Crystal & Symmetry & System & measured & Theory & Remark & Result \\
\hline
MnFe3 & Pm-3m & - & - & HSE06 hybrid DFT & without LO-TO splitting & top zone-centre optical mode 289 1/cm \\
monoclinic Al3InN3As & Pm, monoclinic & - & - & HSE06 hybrid DFT & - & atomic volume 14.0 Å³ per atom \\
orthorhombic Pd2Ta & Cmcm, orthorhombic & (001) in-plane biaxial strain of +1.6% & - & WC & - & density of states within about 0.2 eV of the Fermi energy 0.797 states/eV per atom \\
tetragonal Pd2LuGe2 & I4/mmm, tetragonal & - & - & WC & - & density of states within about 0.2 eV of the Fermi energy 0.497 states/eV per atom \\
NbAs2 & C2/m & +1% biaxial strain in the (001) plane & unstrained NbAs2 (C2/m): band gap = 0 eV (a metal, no gap) & HSE06 hybrid DFT & - & computed Eg 0.00 eV \\
trigonal ZnBeS2 & P3m1, trigonal & -2% uniaxial deformation along [1-100] & - & MACE-MPA-0 (machine-learned potential) & - & atomic volume 17.2 Å³ per atom \\
tetragonal ZnAg2SiS4 & I-4, tetragonal & - & - & r²SCAN+D3(BJ)-ATM & - & atomic volume 20.5 Å³ per atom \\
orthorhombic TiLi2Se3 & Imm2, orthorhombic & - & - & MACE-MPA-0 (machine-learned potential) & - & atomic volume 26.3 Å³ per atom \\
rhombohedral AgIr3Sr2 & R-3m, rhombohedral & - & - & DFT (PBEsol) & - & density of states within about 0.2 eV of the Fermi energy 1.018 states/eV per atom; shear modulus (VRH average) 45.15 GPa; modulus of elasticity (Hill average) 121.7 GPa; c11 211.8 GPa; c12 143.8 GPa; c13 78.58 GPa \\
ZrTiTe4 & P2/m & - & c = 6.55 Å (X-ray diffraction, on the paper's own axes) & r²SCAN+D3(BJ) & - & cell parameter a 6.605 angstrom; b lattice parameter 3.887 angstrom; cell parameter along the c axis 6.738 angstrom; ρ 6.236 g/cm³; average nearest-neighbor distance 2.804 angstrom; β (conventional cell) 90.01 degrees \\
orthorhombic Al4CuRu3 & Pmmm, orthorhombic & - & - & MACE-MPA-0 (machine-learned potential) & - & bulk modulus K 180 GPa \\
cubic Co4IrTi & F-43m, cubic & - & - & r2SCAN meta-GGA & doubtful; without LO-TO splitting & top zone-centre optical mode 360 1/cm \\
SrSnF6 & P312 & - & - & DFT (PBEsol) & - & computed Eg 5.61 eV \\
tetragonal niobium arsenide & I4_1md, tetragonal & (100) in-plane biaxial strain of +2.4% & - & PET-MAD-S 1.6 (machine-learned potential) & - & frequency of the lowest Γ-point optical mode (negative values denote imaginary frequencies) 136.1 1/cm \\
trigonal KCsSbF6 & P3m1, trigonal & - & - & r2SCAN meta-GGA & - & density of states within about 0.2 eV of the Fermi energy 0.462 states/eV per atom; shear modulus (VRH average) 10.83 GPa; modulus of elasticity (Hill average) 28.58 GPa; c11 44.03 GPa; c12 25.37 GPa; c13 18.78 GPa \\
triclinic In4Si3GeO14 & P1, triclinic & - & - & r²SCAN+D3(BJ) & - & computed Eg 3.38 eV \\